Calculated properties

SevenNet-0 (machine-learned potential) run on As2 Ca2 Cd1 (space group Cmc21) finished: volume = 26 Å³ per atom [experimental value: volume 25.44 Å³/atom (296 K, diffraction)]